Computed values

ZnGaInO4(11-20) surface (space group R3m), film thickness 8.4 Å by PBE => E_vac − E_CBM 4.8 eV
sphalerite (ZnS), (1 1 0) surface, film thickness 9.5 Å by r2SCAN => E_vac − E_CBM 3.3 eV; vs measured: electron affinity 3.8 eV ((110) face, photoemission ionisation energy minus band gap)
SbGaSe2Te, two-dimensional (2D) nanosheet by LDA (remark: doubtful) => E_vac − E_CBM 4.6 eV
ZrPtS2Se2, I substituting for S (next to 1 Pt and 2 Zr) in a sheet, 8.33% I by PBEsol (remark: doubtful) => E_vac − E_CBM 5.4 eV
CdS(11-20) surface (space group P6_3/mmc), film thickness 7.6 Å by PBE => E_vac − E_CBM 4.7 eV; vs measured: CdS (P63mc): electron affinity 4.5 eV (n-type)
Sb2Se3 (space group Pnma), sheet, 1 layer by LDA => E_vac − E_CBM 4.6 eV; vs measured: Sb2Se3 (Pnma): electron affinity 4.15 eV
GaTlSeTe(1 0 0) surface (space group P4/mbm), film thickness 4.2 Å by PBE => E_vac − E_CBM 4.4 eV
GeCr2SiTe6 (space group R3), two-dimensional (2D) nanosheet, 2 ML by PBE+D3(BJ) => E_vac − E_CBM 4.6 eV
Al5PAs4 (space group Imm2), (100) surface, 6.0 Å film by HSE06+D3(BJ) => E_vac − E_CBM 5.0 eV
SnSiO4 (space group Cmmm), (010) surface, 9.7 Å film by PBE+D3(BJ) => E_vac − E_CBM 5.6 eV
C (space group Fd-3m), (111) surface, 6.2 Å film, hydrogen-capped by HSE06@PBE => E_vac − E_CBM 0.8 eV
In2S3 (space group R-3c), (0001) surface, 8.9 Å film by PBEsol+D3(BJ) => E_vac − E_CBM 5.1 eV
rock-salt SrTe (space group Fm-3m), (110) surface, 4.7 Å film by PW91 => E_vac − E_CBM 2.4 eV; vs measured: SrTe (Fm-3m): electron affinity 2.4 eV (temperature dependence of conductivity and thermionic emission)
alpha-PbO2-type SnO2(0 0 1) surface, film thickness 7.9 Å by HSE06@PBE => E_vac − E_CBM 6.7 eV; vs measured: SnO2 (P42/mnm): electron affinity 4.8 eV
Ga2Al3As5 (space group R3m), (11-20) surface, 4.1 Å film by PBE => E_vac − E_CBM 3.7 eV
Cu2SrS2(1 0 0) surface (space group I4/mmm), film thickness 11.2 Å by r2SCAN+D3(BJ)-ATM => E_vac − E_CBM 3.3 eV
GaAs(1 1 0) surface, film thickness 8.1 Å by PBE => E_vac − E_CBM 3.9 eV; vs measured: electron affinity 4.07 eV (single crystal, (110) face, photoelectric threshold minus gap)
alpha-SnO, two-dimensional (2D) nanosheet, 4 ML by PBE+D3(BJ) => E_vac − E_CBM 3.9 eV; vs measured: SnO (P4/nmm): electron affinity 3.8 eV (printed film about 4 nm thick, UPS)
rock-salt LiCl (space group Fm-3m), (110) surface, 3.6 Å film by PBEsol => E_vac − E_CBM 1.7 eV
In2SeS (space group R3m), two-dimensional (2D) nanosheet, 4 ML by LDA (remark: doubtful) => E_vac − E_CBM 5.5 eV
GaIn2P3(0 1 0) surface (space group Imm2), film thickness 18.2 Å by HSE06@PBE => E_vac − E_CBM 3.7 eV
MoSeTe (space group R3m), sheet, 3 layers by PBE+D3(BJ) (remark: doubtful) => E_vac − E_CBM 5.0 eV
matlockite-type BaFI(1 0 0) surface (space group P4/nmm), film thickness 11.5 Å by PBE => E_vac − E_CBM 0.9 eV
ZnMg5O6(0 1 0) surface (space group Cmmm), film thickness 19.0 Å by PBEsol+D3(BJ) => E_vac − E_CBM 1.9 eV